DFT results

- ScIn₇O₁₂ (space group C2/c): r²SCAN Young's modulus 174 GPa
- Pa₄Tc₇Ge₆ (space group Im3̄m): PBEsol bulk modulus 196 GPa
- Hf₂MoC₃ (space group P3̄m1), without spin polarization: r²SCAN density 11.60 g/cm³, cohesive energy 7.58 eV/atom, states at Fermi level 0.212 per eV per atom
- Ca₂PbSnSi₂O₁₀ (space group P2₁): r²SCAN volume 13 Å³/atom
- Rh5AgSn2 (space group Pbam): r²SCAN volume 16 Å³/atom
- LiSr₇Ir₁₆O₄₈ (space group Cm): r²SCAN (remark: the magnetic order is undecided) magnetisation 0.00 T
- GaZr₂AsTeS (space group P4̄m2): r²SCAN formation energy -1.2 eV/atom
- SrLaAlTaO₅N (space group Imm2), (001) facet: r²SCAN (remark: may be polar) surface energy 1.7 J/m2
- Mn₂GeO₆ (space group P3̄1m), ion: O, by: vacancy, directions: 1: a search for hops corrected in HSE06 (with a learned potential, which alone relaxed some or all structures) migration barrier for O by vacancies along the easiest path, by HSE06 2.20 eV
- CaH₂ (space group P4₂/mnm): HSE06 calculated least direct gap 4.08 eV, density 1.48 g/cm³, energy above competing phases 110 meV/atom; vs observed: CaH2 (Pnma): density 1.9 g/cm³ (298 K)
- Pt₂Zn (space group P3̄m1), (0001) facet: r²SCAN work function 5.1 eV
- Hf12O23 (space group C2), (11-1) surface: r²SCAN surface energy 1.3 J/m2
- Cs₂NaGdHF₅ (space group Amm2), site: Gd1: an estimate of Ce³⁺'s light (PBEsol ΔSCF and a learned potential's force constants, scaled to measurement) estimated energy of Ce³⁺'s 5d-4f emission 2.44 eV
- Lu₁₂Zr₁₁PO₄₁N (space group Cm): HSEsol net magnetic moment 0.0 μB/atom
- CsLa₄InTe₄ (space group P2/m): r²SCAN+rVV10 shear modulus 20 GPa, Young's modulus 51 GPa
- La2Si3O9 (space group P63/m): HSE06 calculated least direct gap 6.32 eV
- Zr₃Ti₄Al₁₃ (space group P4/mmm): r²SCAN (remark: the magnetic order is undecided) largest atomic moment 0.51 μB, magnetisation 0.04 T, size of the spin polarisation at Fermi level 7 %, lead of parallel spins over the best other order 0.0 meV per magnetic atom
- Sc₆NbTe₇Br₇ (space group C2): r²SCAN+D4 (remark: the magnetic order is undecided) net magnetic moment 0.1 μB/atom
- LaBN₂ (space group Pnma): r²SCAN calculated band gap 1.3 eV
- RhPtGe (space group F4̄3m): r²SCAN formation energy -0.5 eV/atom
- CaTiTeO₆ (space group P2₁/c): TASK calculated excess of the least direct gap over the band gap in TASK 0.00 eV
- ZnIn₃S₄ (space group P3m1): RPBE (remark: on (0001)) potential of zero charge in RPBE 0.52 V, double layer's capacitance in RPBE 8.1 μF/cm²
- tapiolite FeTa₂O₆: r²SCAN+rVV10 largest atomic moment 3.45 μB, magnetisation 0.00 T, lead of parallel spins over the best other order -3 meV per magnetic atom; vs observed: ordered moment 4.08 μB (for Fe)
- Ba3PtO4 (space group I4/mmm): r²SCAN density 7.65 g/cm³, energy above competing phases 44 meV/atom, cohesive energy 5.18 eV/atom
- Si₃O₃(PO₄)₂ (space group P3̄c1): r²SCAN+rVV10 calculated band gap 6.1 eV
- Mg2Zr6N9 (space group C2): r²SCAN formation energy -1.7 eV/atom
- NdBN₂ (space group R3̄c), (011̄2) facet: r²SCAN (remark: 4f levels left out) ionization energy 3.0 eV
- Cd₁₄TiTe₁₆ (space group P4̄2₁m), Ag interstitial defect: r²SCAN+rVV10 binding energy of one added Ag atom -0.08 eV, volume that one added Ag atom takes up 21.2 Å³, change of the cell's net moment with one Ag atom added 1 μB
- Cd₃BeSe₄ (space group P4̄3m): DD-r²SCANH with spin-orbit coupling calculated band gap 2.4 eV
- KTh2(PO4)3 (space group C2/c), (20-1) surface: r²SCAN surface energy 0.5 J/m2
- Ag₇V₈O₂₄ (space group Pm), neutral O vacancy defect: r²SCAN change of the net moment by a vacancy -3.03 μB
- Fe₆AlGe (space group Pmmn): r²SCAN net magnetic moment 1.9 μB/atom